monoclinic intermetallic Au3Pd7 (space group C2/m, monoclinic)
functional: r2SCAN meta-GGA
density of states within about 0.2 eV of the Fermi level: 1.161 states/eV per atom
shear modulus (Hill average): 41.00 GPa
Young's modulus (Hill average): 114.1 GPa
Poisson's ratio (Hill average): 0.392
longitudinal speed of sound in a polycrystal: 4.031 km/s
transverse speed of sound in a polycrystal: 1.702 km/s

NaSbTe2 (space group Amm2), P1 order with 50% unlike pairs
functional: DFT (PBEsol)
remark: doubtful: the gap is so narrow that the bands may be inverted
hole mass (harmonic mean over directions): 0.551 m_e

trigonal Mn6CN2 (space group P-31m, trigonal), P = 10 GPa
functional: r2SCAN meta-GGA
remark: doubtful
bulk modulus: 235 GPa

hexagonal hafnium scandium nitride Hf2ScN (space group P6_3/mmc, hexagonal)
functional: PET-OMat-S (machine-learned potential)
elastic constant C44: 44.64 GPa
Poisson's ratio (Hill average): 0.262
longitudinal speed of sound in a polycrystal: 4.496 km/s
transverse speed of sound in a polycrystal: 2.552 km/s
elastic Debye temperature: 323.6 K

monoclinic MgCd3ZnS3Se2 (space group Cm, monoclinic), ordered, space group Cm, 37% unlike pairs
functional: SevenNet-0 (machine-learned potential)
volume: 25.7 Å³ per atom

hexagonal intermetallic CaAuBi (space group P6_3mc, hexagonal), (0001)-plane biaxial strain: +3%
functional: MS-PBEl
volume: 27.3 Å³ per atom
measured: unstrained CaAuBi (F-43m): volume 26.80 Å³/atom (diffraction)

tetragonal intermetallic Ca3Y (space group P4/nmm, tetragonal)
functional: HSE06 hybrid DFT
remark: doubtful: it includes the strain energy of another functional's geometry
energy of formation: 0.03 eV per atom

hexagonal Ti3Sn, +2% (0001) biaxial strain, out-of-plane dimension fixed
functional: DFT (PBEsol)
remark: doubtful: the average over energy may be far from the value at the Fermi level itself, and can even change the other way
density of states within about 0.2 eV of the Fermi level: 1.136 states/eV per atom

HfGeSi2O8 (space group P3), +0.8% biaxial strain in the (0001) plane
functional: r2SCAN meta-GGA
mean electron mass: 0.62 electron masses

tetragonal intermetallic Ta8Ru3Cd (space group P4/mmm, tetragonal)
functional: DFT (PBEsol)
bulk modulus: 219 GPa

tetragonal gold bismuth selenide Au3BiSe4 (space group I-42m, tetragonal)
functional: vdW-DF-cx
density of states within about 0.2 eV of the Fermi level: 0.623 states/eV per atom

orthorhombic SnGeO4 (space group Cmmm, orthorhombic)
functional: SevenNet-0+D3(BJ) (machine-learned potential)
lowest optical phonon at the zone centre (negative if imaginary): 119.9 cm⁻¹

Ti2Co3Ni2Al3 (space group P4mm), on the lattice of Ti2Ru3Ni2Al3
functional: r2SCAN meta-GGA
net moment: 0.32 μB per atom

cubic intermetallic PtCo3Al4 (space group Im-3m, cubic)
functional: LAK
density of states within about 0.2 eV of the Fermi level: 0.347 states/eV per atom
spin polarisation near the Fermi level: 13.33 %
largest spin moment on one atom: 0.960 μB

trigonal Pt5SSe8Te (space group P3m1, trigonal), +2% (0001) biaxial strain, out-of-plane dimension fixed
functional: HSE06+D3(BJ)
remark: doubtful
density of states within about 0.4 eV of the Fermi level: 0.219 states/eV per atom

rhombohedral strontium lanthanum tin oxide SrLa2SnO6 (space group R-3, rhombohedral)
functional: evGW0@r²SCAN
computed smallest direct gap: 6.440 eV

monoclinic CrPTe3 (space group C2/m, monoclinic), +2% (001) biaxial strain, out-of-plane dimension fixed
functional: DFT-LDA
net moment: 0.54 μB per atom

Mg4S2SeTe (space group P3m1), +2% biaxial strain in the (0001) plane
functional: DFT (PBEsol)
lowest optical phonon at the zone centre (negative if imaginary): 37.75 cm⁻¹
mean electronic relative permittivity: 4.795
long-wavelength refractive index (mean over directions): 2.190

monoclinic magnesium cadmium boride MgCdB4 (space group Cm, monoclinic)
functional: r²SCAN-L
remark: doubtful: it includes the strain energy of another functional's geometry
energy of formation: 0.17 eV per atom

orthorhombic Ag2Se (silver selenide) (space group Cmcm, orthorhombic)
functional: DFT (PBEsol)
bulk modulus: 28 GPa

monoclinic hafnium tantalum titanium oxide HfTa2TiO8 (space group P2/m, monoclinic), P = 2.5 GPa
functional: DFT (PBEsol)
remark: doubtful
volume: 11.4 Å³ per atom

rhombohedral Ga6AlN3Sb4 (space group R3m, rhombohedral)
functional: SCAN+rVV10
remark: doubtful: it includes the strain energy of another functional's geometry
energy of formation: 0.15 eV per atom

V4Ru8Ga3Si (space group Pmmm), -2% uniaxial strain along [010]
functional: r2SCAN meta-GGA
density of states within about 0.4 eV of the Fermi level: 0.498 states/eV per atom
energy relative to the unstrained cell: 5.723 meV/atom
uniaxial stress, positive in tension: -6.917 GPa

hexagonal ZrTe2 (zirconium ditelluride) (space group P6_3mc, hexagonal)
functional: rev-vdW-DF2
energy of formation: -0.88 eV per atom
measured: ZrTe2 (P-3m1): formation enthalpy -294.1 kJ/mol, or -1.016 eV/atom (powder, 298.15 K, fluorine combustion calorimetry)